Calculated properties

Au2BaP2Sr (space group P-3m1), constrained to the BaSrAg2P2 lattice | hybrid DFT (HSE06) | theoretical energy gap: 0.00 eV
S7SeSn3Zr (space group P3m1) | hybrid DFT (HSE06) | theoretical energy gap: 1.42 eV
InZr3 (space group P63/mmc) | rSCAN | theoretical energy gap: 0.00 eV
MgAl5 (space group P-62m) | AM05 | theoretical energy gap: 0.00 eV
HgLiRbTe (space group F-43m) | DFT (PBEsol) | theoretical energy gap: 1.36 eV
1T-titanium diselenide (space group P-3m1), uniaxial strain ε = -2.4% along [1-100] | HSE12s | theoretical energy gap: 0.00 eV [expt.: unstrained TiSe2 (1T, normal state (1x1x1), P-3m1): band gap = 0.08 eV (300 K, ARPES)]
Al2GaN3 (space group I-4m2), uniaxial strain ε = -3% along [001] | DFT (PBEsol) | theoretical energy gap: 3.17 eV [expt.: Al2GaN3 (alloy, P63mc): band gap = 4.87 eV (film, optical transmittance and reflectance)]
LaO3Sb (space group R3m) | DFT (r2SCAN) | theoretical energy gap: 3.95 eV
NbRuNiAl (space group F-43m) | WC | theoretical energy gap: 0.00 eV
fluorite cadmium fluoride | HSE06+D3(BJ) | theoretical energy gap: 5.08 eV [expt.: band gap = 8.0 eV (approximate)]
ordered GaTe0.5Se0.5 (space group P-6m2), uniaxial strain ε = -1.2% along [11-20] | GW (G0W0 from r²SCAN) | theoretical energy gap: 1.44 eV [expt.: GaTe0.5Se0.5 (alloy, monoclinic, C2/m): band gap = 1.8 eV (nanostructure, photoluminescence)]
SSb3ScTe5 (space group Pm) | r²SCAN+D3(BJ)-ATM+SOC | theoretical energy gap: 0.33 eV
AgAu4Mg2 (space group I4/mmm) | DFT (r2SCAN) | theoretical energy gap: 0.00 eV
orthorhombic osmium diboride (space group Pmmn), biaxially strained by -1% in the (001) plane | HSEsol | theoretical energy gap: 0.00 eV [expt.: unstrained OsB2 (orthorhombic, Pmmn): band gap = 0 eV (metallic, no gap)]
Sc2PBi (space group P63/mmc), +1.5% biaxial strain in the (11-20) plane, other dimensions held | DFT (PBEsol) | theoretical energy gap: 0.00 eV
H2Sr2Te (space group I4/mmm) | PBEsol0 | theoretical energy gap: 2.97 eV
CaRu2Zr2 (space group I4/mmm) | HISS | theoretical energy gap: 0.00 eV
ordered MgS0.25Se0.75 (space group Pm-3m), uniaxial strain ε = -0.8% along [110] | BLYP | theoretical energy gap: 1.92 eV
Se2Te (space group C2) | r²SCAN+D3(BJ) (remark: doubtful: two programs disagree under rev-vdW-DF2) | theoretical energy gap: 0.78 eV
calcium nitride (space group P-3m1) | GW (G0W0 from r²SCAN) | theoretical energy gap: 2.71 eV [expt.: Ca3N2 (α, anti-bixbyite, Ia-3): band gap = 1.55 eV]
ilmenite-type lithium niobate, biaxially strained by -0.5% in the (0001) plane | M11-L | theoretical energy gap: 4.39 eV [expt.: unstrained LiNbO3 (R3c): band gap = 3.97 eV (optical absorption edge)]
CuGeP2 (space group I-42d), biaxially strained by +2% in the (001) plane | DFT (LDA) | theoretical energy gap: 0.00 eV
MoCo2 (space group Cmcm), at 10 GPa | HISS+SOC | theoretical energy gap: 0.00 eV
Cl2GaI (space group P-1), at a pressure of 0.5 GPa | HSE06+D3 | theoretical energy gap: 4.35 eV